First-principles data

- rhenium tetraboride (P6₃/mmc, no. 194): HSE06+D3 volume per atom 7.7 Å³ per atom
- V (Im-3m): r²SCAN+D4 magnetic moment 0.00 μB/atom
- CaCuP2O7 (P21/c): r²SCAN+D4 volume per atom 11.6 Å³ per atom [experiment: volume = 11.77 Å³/atom (diffraction)]
- Pd₂Al (Pnma, no. 62): B3LYP volume per atom 15.1 Å³ per atom
- rhombohedral bismuth selenide: r²SCAN formation energy per atom -0.43 eV per atom [experiment: formation enthalpy = -33.9 kcal/mol (298 K, free-energy function of solid estimated, Knudsen effusion)]
- C15 MgCu₂: r²SCAN0 volume per atom 14.4 Å³ per atom [experiment: volume = 14.42 Å³/atom (diffraction)]
- YFe₃ (R-3m, no. 166): PBE+D3 formation energy per atom -0.08 eV per atom
- CsCl-type TlBr (Pm-3m): RPBE single-crystal elastic constant C33 28.3 GPa, single-crystal elastic constant C44 1.3 GPa, single-crystal elastic constant C66 1.3 GPa [experiment: C44 = 7.56 GPa (cubic, single crystal, 293 K)]